DFT results

- FeCoPtNi [Pmmm], at a pressure of 3 GPa: PBE calculated E_gap 0.0 eV
- WGe2SiO8 [C2/m]: LDA volume 9 Å^3/atom
- LuGaAl2O6 [R3]: r²SCAN average electron effective mass 0.38 m_0
- Sr2ZrSnO6 [I4/m], -1.6% (100) biaxial strain: MACE-MPA-0 (machine-learned potential) volume 14 Å^3/atom
- α-WO3 [P4/nmm], [110] axis strained uniaxially by +2%: PET-MAD-S 1.6 (machine-learned potential) frequency of the lowest Γ-point optical mode (negative values denote imaginary frequencies) -240.9 cm^-1
- HfZrTiN3 [P-3m1], ordered, space group P-3m1, 0% unlike pairs: r²SCAN electronic DOS in a window of about ±0.4 eV centered on the Fermi energy 0.327 states/eV per atom
- NiFe [C2/m], +0.75% biaxial strain in the (001) plane: LDA calculated E_gap 0.0 eV
- HfZrNb2O8 [Pmm2], +2.25% (001) biaxial strain: r²SCAN (remark: doubtful: the average over energy may be far from the value at the Fermi level itself, and can even change the other way) electronic DOS in a window of about ±0.4 eV centered on the Fermi energy 0.495 states/eV per atom
- Li2TiTeO6 [R3]: r²SCAN volume 10 Å^3/atom
- Zr2VRu3Si3 [Amm2], strained +3.6% in shear between [100] and [010]: PBE electronic DOS in a window of about ±0.2 eV centered on the Fermi energy 0.623 states/eV per atom, spin polarisation in the vicinity of the Fermi level 21.62 %, energy difference ΔE with respect to the unstrained lattice 7.502 meV/atom, shear stress τ 4.366 GPa
- MgCuO2 [P3m1]: r²SCAN magnetization M 0.2 μB per atom
- TiMo2Si6 [C222], strained +4.5% in shear between [010] and [001]: PBEsol mean distance to the closest neighbouring atom 2.506 Å, shortest center-to-vertex distance in the Mo coordination polyhedron 2.520 Å, maximum distance from Mo to its first-shell neighbors 2.728 Å
- PbCaZr2O6 [P4/mmm]: LDA (remark: doubtful) directional harmonic mean hole mass ⟨1/m_h*⟩⁻¹ 1.474 m_0
- Cu2ZnSnO4 [P-3m1]: SevenNet-0 (machine-learned potential) volume 14 Å^3/atom
- Pd6Ge2Si [P-6]: r²SCAN electronic DOS in a window of about ±0.2 eV centered on the Fermi energy 0.199 states/eV per atom
- NbTi3Si4 [Pmmm]: RPBE (remark: doubtful: it includes the strain energy of another functional's geometry) formation energy from the elements -0.4 eV atom⁻¹
- Si4GeSn3 [R3m], +0.8% biaxial strain in the (0001) plane: PBEsol electronic DOS in a window of about ±0.2 eV centered on the Fermi energy 0.172 states/eV per atom, energy difference ΔE with respect to the unstrained lattice 1.120 meV/atom, direction-averaged in-plane stress σ_ip (positive for tension) 0.972 GPa
- Bi2Se3 [Pnma], -2% (100) biaxial strain: PBE+D3(BJ) volume 27 Å^3/atom; vs experiment: unstrained Bi2Se3 (Pnma): volume 28.11 Å³/atom (diffraction)
- Ba2YNbO6 [Fm-3m], strained +1.8% in shear between [110] and [001]: PET-OMAD-S (machine-learned potential) energy difference ΔE with respect to the unstrained lattice 0.943 meV/atom, shear stress τ 1.119 GPa
- Fe8Co7Ni [P4/mmm], -0.5% (001) biaxial strain: EAM (force field) energy difference ΔE with respect to the unstrained lattice 0.202 meV/atom, direction-averaged in-plane stress σ_ip (positive for tension) -0.578 GPa
- Ba2Mn2CoF10 [C2/m]: PBE+U formation energy from the elements -3.3 eV atom⁻¹
- Ta3Zn [Pmm2], keeping the Hf3Zn lattice: PBE electronic DOS in a window of about ±0.2 eV centered on the Fermi energy 0.847 states/eV per atom, average band velocity magnitude at E_F 3.047 10⁵ m/s
- CuTe2I [P21/c], +4.5% shear strain between [001] and [010]: r2SCAN+D3(BJ) calculated E_g (direct) 0.994 eV; vs experiment: unstrained CuTe2I (P21/c): optical gap 1.2 eV (single crystal, 298 K, spectral reflectance)
- NbSSe [P-6m2], +3% uniaxial strain along [0001], other dimensions held: PBE+D3(BJ) calculated E_gap 0.0 eV
- LiIn2Ge2 [I41/amd]: WC formation energy from the elements 0.0 eV atom⁻¹
- Pt4S3Se3Te2 [Pm]: PBEsol shortest center-to-vertex distance in the Pt coordination polyhedron 2.388 Å, maximum distance from Pt to its first-shell neighbors 2.674 Å
- NbMo [Pm-3m]: MS2 electronic DOS in a window of about ±0.2 eV centered on the Fermi energy 0.585 states/eV per atom, average band velocity magnitude at E_F 8.370 10⁵ m/s
- hexagonal ZrP: TPSS (remark: doubtful: it includes the strain energy of another functional's geometry) formation energy from the elements -1.5 eV atom⁻¹
- LiScS2 [P-6m2]: GW (G0W0 from PBE) calculated E_gap 2.5 eV
- Li4AgCl5 [R-3m], [11-20] axis strained uniaxially by -1%: PBE average electron effective mass 0.72 m_0
- CdZnSe2 [P3m1], at 6 GPa: PBE+D3(BJ) calculated E_g (direct) 0.924 eV; vs experiment: CdZnSe2 (alloy, F-43m) at ambient pressure: band gap 2.1 eV (experimental value quoted from Adachi's 2009 compilation)
- Hg2SeTe [P-4m2]: PBE volume 34 Å^3/atom